Simulation summary

When h-YInO3 is calculated with a learned potential, on slabs that it relaxed and DFT didn't, the area-weighted surface energy of the Wulff shape (MLIP-relaxed slabs, no DFT relaxation) is 1.39 J m-2, the surface area share of the dominant form in the equilibrium morphology (slabs relaxed by ML potential, not DFT) is 67 %, the flatness of the equilibrium crystal shape from slabs relaxed with a machine-learning potential rather than DFT is 1, the elongation of the Wulff construction from slabs optimized with a machine learning interatomic potential but not with DFT is 1.662 and the sphericity of the equilibrium crystal shape from slabs relaxed with a machine-learning potential rather than DFT is 0.90. We ran r²SCAN on YHfSn (space group P4/nmm) and found that its ρ is 8.28 g/cm³, its decomposition energy ΔEd (compound minus competing phases) is 17 meV atom⁻¹, its atomization energy per atom is 5.21 eV per atom and its density of states at the Fermi level is 0.57 per eV per atom. We ran r²SCAN on Ag16Zn8SnSi7O32 (space group P1) and found that its calculated band-gap energy is 0.88 eV. We ran r²SCAN on LaMg6Ge2 (space group P4/mmm) and found that its ρ is 3.54 g/cm³, its decomposition energy ΔEd (compound minus competing phases) is 32 meV atom⁻¹, its atomization energy per atom is 2.78 eV per atom and its density of states at the Fermi level is 0.28 per eV per atom. When Na2PtTe2 (space group Cmc2_1) is calculated with r2SCAN+rVV10, the total magnetic moment per atom is 0.00 μB/atom. We ran r2SCAN+rVV10 on La5Ge4 (space group Pnma) and found that its total magnetic moment per atom is 0.10 μB/atom. We ran r²SCAN on Zr2F (space group P42/mnm) (no spin) and found that its ρ is 6.38 g/cm³, its atomization energy per atom is 5.30 eV per atom and its density of states at the Fermi level is 0.828 per eV per atom. When a dilute Mn solute in AlTiN2 (space group R-3m) is calculated with LDA, the solution enthalpy ΔH_sol of manganese is -0.39 eV, the enthalpy of dissolution per Mn atom at saturation is -0.05 eV and the Mn solute misfit volume ΔV is -1.6 Å^3. We ran an estimate of Ce³⁺'s light (r2SCAN+U ΔSCF and a learned potential's force constants, scaled to measurement) on YSGG (Y3Sc2Ga3O12) and found that its predicted energy of the 5d–4f luminescence of Ce³⁺ is 2.67 eV. We ran r²SCAN on ScZr7 (space group Immm) and found that its ρ is 6.04 g/cm³, its decomposition energy ΔEd (compound minus competing phases) is 25 meV atom⁻¹, its atomization energy per atom is 5.48 eV per atom and its density of states at the Fermi level is 0.55 per eV per atom. We ran HSE06 on NaSnO(AsO4) (space group C2/c) and found that its calculated band-gap energy is 4.24 eV. We ran r2SCAN+rVV10 on Na3Zn2O4 (space group Pnnm) and found that its modulus of rigidity (G) is 39 GPa and its modulus of elasticity is 98 GPa. We ran RPBE on the (0 0 1) face of TmNi4Ge (space group Cmmm) (slab: large) and found that its E_ads(O) from RPBE is -0.93 eV. As measured, CuAl (C2/m) has a volume of 14.03 Å³/atom (diffraction). When eta2-CuAl is calculated with r²SCAN, the mean atomic volume is 13.7 Å³ per atom. When Ca3AsP2 (space group P-62m) is calculated with HSE06, the total magnetic moment per atom is 0.00 μB/atom. Experimentally, Gd3InN (Pm-3m) has a volume of 23.00 Å³/atom (diffraction). When Gd3InN (space group Pm-3m) is calculated with r2SCAN+rVV10, the mean atomic volume is 22.9 Å³ per atom. When the (1 0 1) face of Cs2TeO2F4 (space group I4/mmm) is calculated with r2SCAN+rVV10, the ionization potential (semilocal DFT) is 6.44 eV and the χ (semilocal DFT) is 2.41 eV. We ran r²SCAN on Ta2CoSi2 (space group C2/m) and found that its crystal elongation from the Wulff construction is 1.05, its Wulff shape flatness is 1.08, its Wulff area ratio A_{hkl}/A_total for the dominant form is 20 %, its weighted surface energy of the Wulff shape is 2.425 J m-2, its E_form (5 nm NP) is -0.333 eV per atom and its Wulff shape sphericity Ψ is 0.95. We ran r²SCAN on the (011) surface of ZrMoMn (space group Imma) and found that its surface energy γ is 2.38 J m-2. When Hf2Zr3N4 (space group P-3m1) is calculated with r2SCAN+rVV10, the crystal elongation from the Wulff construction is 1, the Wulff shape flatness is 1, the weighted surface energy of the Wulff shape is 1.96 J m-2, the E_form (5 nm NP) is -1.578 eV per atom and the Wulff shape sphericity Ψ is 0.84. We ran r²SCAN on Ti3RhC2 (space group P63/mmc) and found that its heat of formation is -0.90 eV per atom. When CuV6O15 (space group P1) is calculated with r²SCAN, the mean atomic volume is 11.9 Å³ per atom. When ZrNbGa (space group P63/mmc) is calculated with r²SCAN, the weighted surface energy of the Wulff shape is 2.11 J m-2, the Wulff area ratio A_{hkl}/A_total for the dominant form is 45 %, the Wulff shape flatness is 1, the crystal elongation from the Wulff construction is 1.02, the Wulff shape sphericity Ψ is 0.96 and the E_form (5 nm NP) is -0.151 eV per atom. Experiment gives BaCrO4 (Pnma) an optical gap of 2.63 eV (at an unstated temperature). When BaCrO4 (space group I4_1/a) is calculated with HSE06, the calculated band-gap energy is 4.05 eV.